Compound & Space group & Case & measured & Functional & Remark & Mean atomic volume [Å³/atom] \\
\hline
As5Ga6Sb & P3m1, no. 156 & (11-20)-plane biaxial strain: +4.5% & - & GFN1-xTB (tight binding) & - & 26.5 \\
ordered Ga0.5Al0.5P & P3m1, no. 156 & under an applied pressure of 0.5 GPa & - & SevenNet-l3i5 (machine-learned potential) & - & 20.7 \\
F2Fe2OS2Sr2 & I4/mmm, no. 139 & - & volume 16.32 Å³/atom (293 K, diffraction) & PET-OMat-S (machine-learned potential) & - & 17.1 \\
AlCNb2 MAX phase & - & (0001)-plane biaxial strain: +0.75% & - & PET-OMat-S (machine-learned potential) & - & 14.9 \\
WTeO6 & P4mm & - & - & revTPSS & - & 13.9 \\
wurtzite SnC & P63mc & -0.75% biaxial strain in the (0001) plane & - & DFT (PBE) & - & 16.2 \\
hafnium titanium vanadium nitride HfTiVN3 & P3m1, no. 156 & - & - & r2SCAN meta-GGA & doubtful & 10.0 \\
Ni3Al4 & C2/m & -1.6% uniaxial strain along [100] & - & DFT (PBEsol) & - & 13.9 \\
N8Si3Zr3 & C2, no. 5 & under an applied pressure of 8 GPa & - & PET-OMAD-S+D3(BJ) (machine-learned potential) & - & 11.0 \\
Ga2PAs & P3m1 & -1.5% biaxial strain in the (0001) plane & - & GFN1-xTB (tight binding) & - & 22.6 \\
alpha-cristobalite silicon(IV) oxide & P41212, no. 92 & (100)-plane biaxial strain: -1% & unstrained SiO2 (P41212): volume 14.27 Å³/atom (diffraction) & non-SCC DFTB (tight binding) & - & 13.2 \\
O8Si3Ti & P3, no. 143 & - & - & SevenNet-l3i5 (machine-learned potential) & - & 18.0 \\
InAl3NAs3 & Cm & +2% biaxial strain in the (001) plane & - & GFN1-xTB (tight binding) & - & 19.7 \\
antiperovskite Cr3GaN & - & (001)-plane biaxial strain: -1.2% & - & DFT (PBEsol) & - & 10.6 \\
NaYZr2O6 & P4/mmm & at 4 GPa & - & PET-OMAD-S (machine-learned potential) & - & 13.1 \\
NbWMoC3 & P-6m2 & P-6m2 order with 0% unlike pairs & - & PET-OMat-S (machine-learned potential) & - & 10.9 \\
Co2FeMg intermetallic & Fm-3m, no. 225 & - & - & revPBE & - & 12.6 \\
C2CdHgO6 & R-3, no. 148 & (0001)-plane biaxial strain: +1.5% & - & DFT (PBE) & - & 12.6 \\
scandium ruthenium iron oxide ScRuFe2O6 & R3, no. 146 & - & - & DFT (PBE) & doubtful & 10.8 \\
strontium lead tin oxide SrPbSn2O6 & I-42m, no. 121 & -2% [001] uniaxial strain & - & DFT (PBE) & - & 13.8 \\
Sc2LuAlO6 & P-6m2 & - & - & DFT (PBEsol) & - & 11.8 \\
Fe4PtNi3 intermetallic & C2/m, no. 12 & (001)-plane biaxial strain: +2% & - & PET-OMat-S (machine-learned potential) & - & 12.3 \\
ordered Mg0.5Zn2.5Sb2 & P-42m, no. 111 & under an applied pressure of 3 GPa & - & DFT-LDA & - & 23.3 \\
Al3In3N5P & P3m1, no. 156 & (0001)-plane biaxial strain: +1.6% & - & DFT (PBEsol) & - & 14.2 \\
lanthanum copper oxide LaCuO3 & Pm-3m, no. 221 & initialized in the P4/mmm phase & LaCuO3 (P4/mmm): volume 11.59 Å³/atom (diffraction) & r2SCAN meta-GGA & - & 11.3 \\
tetragonal strontium tin oxide & I4/mcm, no. 140 & - & SrSnO3 (Pnma): volume 13.13 Å³/atom (diffraction) & MACE-MPA-0 (machine-learned potential) & - & 13.7 \\
GeO8TiZr2 & Cm, no. 8 & under an applied pressure of 5 GPa & - & DFT (PBEsol) & - & 12.7 \\
MgO6Si2Zn & R3, no. 146 & -2.4% [11-20] uniaxial strain & - & rigid-ion Morse (force field) & - & 9.1 \\
ordered Hg0.8Zn0.2Se & R3m, no. 160 & -1% [0001] uniaxial strain & - & DFT (PBE) & - & 29.4 \\
Al2BN3 & P3m1, no. 156 & under an applied pressure of 12 GPa & - & PET-OMAD-S (machine-learned potential) & - & 8.6 \\
antifluorite dirubidium sulfide & - & - & volume 37.31 Å³/atom (diffraction) & DFT (PBE) & - & 40.1 \\
cuprostibite (dicopper antimonide) & - & -1% [110] uniaxial strain & unstrained Cu2Sb (P4/nmm): volume 16.28 Å³/atom (diffraction) & PET-OMAD-S (machine-learned potential) & - & 15.7 \\